Calculated properties

A 2D sheet of chromium chloride CrCl3 (+2% equibiaxial in-plane strain) was studied in HSE06, where its calculated band gap equals 4.0 eV.

Within PBEsol, Mg2Hg4S3Te3 (P3m1) is found to have an energy of formation of -0.5 eV/atom.

Within LAK, BiPS4 (Cmcm) is found to have an energy of formation of -0.3 eV/atom.

spinel Sc2MnS4 was studied in SevenNet-0 (machine-learned potential), where its volume equals 21 Å³/atom. Experiment gives it a volume of 21.30 Å³/atom (diffraction).

PtSn4-type IrSn4 was studied in PBE, where its energy of formation equals -0.2 eV/atom.

MoReS4 (P-6m2) (on the lattice of MoReSe4) was studied in rev-vdW-DF2, where its density of states within about 0.2 eV of the Fermi level equals 0.480 states/eV per atom.

Within SevenNet-l3i5 (machine-learned potential), cubic SrTiO3 (Pm-3m) (uniaxial [111] strain of +1.5%) is found to have an energy relative to the unstrained cell of 2.084 meV/atom and a uniaxial stress, positive in tension of 3.623 GPa.

K2CaZrO4 (F-43m) was studied in PBE, where its volume equals 27 Å³/atom.

Within GLLB-SC, ordered In0.5Al0.5As (P3m1) is found to have a hole mass (harmonic mean over directions) of 0.219 m_e.

Within PBE, Mg6LaPt intermetallic (Amm2) (at 1.5 GPa) (remark: doubtful) is found to have a density of states at the Fermi level of 0.642 states/eV per atom.

ordered W0.5Mo0.5O3 (Pm) (uniaxial [010] strain of +1.2%) was studied in rVV10 (remark: without LO-TO splitting), where its top optical phonon equals 1001 cm-1.

ordered Sn0.5Si0.5O2 (Cmmm) (uniaxial [001] strain of +0.5%) was studied in PBE, where its volume equals 10 Å³/atom.

Within r2SCAN, NiAgCu2 (P2) (remark: doubtful: it includes the strain energy of another functional's geometry) is found to have an energy of formation of 0.2 eV/atom.

ordered Hf0.5Ti0.5O2 (P-4m2) was studied in GW (G0W0@LDA), where its calculated smallest direct gap equals 3.989 eV.

Al3AsSb2 (P3m1) was studied in PBEsol, where its bulk modulus equals 58 GPa.

Within LAK, the cobalt phosphide CoP (P-6m2) is found to have a density of states within about 0.2 eV of the Fermi level of 0.719 states/eV per atom and a mean Fermi velocity of 3.808 10⁵ m/s.